We ran DD-r2SCANH with spin-orbit coupling on Li2SeTeZn in R3m and found that its calculated energy gap is 3.11 eV.
When Cd2RbSb2 in I4/mmm is calculated with GGA-PBEsol, the calculated energy gap is 0.00 eV.
We ran GW (G₀W₀@r2SCAN) on gamma-Ge3N4 and found that its calculated energy gap is 3.60 eV.
We ran HSE on Ir2Se4Zn in Fd-3m and found that its calculated energy gap is 1.65 eV.
When LiInSnTe4 in I-4 is calculated with HSE, the calculated energy gap is 1.59 eV.
We ran GGA-PBEsol on AuCa2Ge in Amm2 and found that its calculated energy gap is 0.00 eV.
We ran HSE on CoH6ISr2 in R3m and found that its calculated energy gap is 4.36 eV.
When LiYSe2 in R3m is calculated with HSE, the calculated energy gap is 1.31 eV.
When PbHfO3 in Ima2 is calculated with DD-r2SCANH with spin-orbit coupling, the calculated energy gap is 4.04 eV. Measurements on PbHfO3 (perovskite, Pbam) find a band gap of 3.4 eV (optical measurement).
When HNaO in P21 is calculated with GW (G₀W₀@r2SCAN), the calculated energy gap is 7.31 eV.
We ran HSE on PbSb2O6-type O6Sb2Sr and found that its calculated energy gap is 4.83 eV. Experimentally, it has a band gap of 5.0 eV (powder, optical).
When Cl6I2Sn in Imm2 is calculated with HSE, the calculated energy gap is 2.58 eV.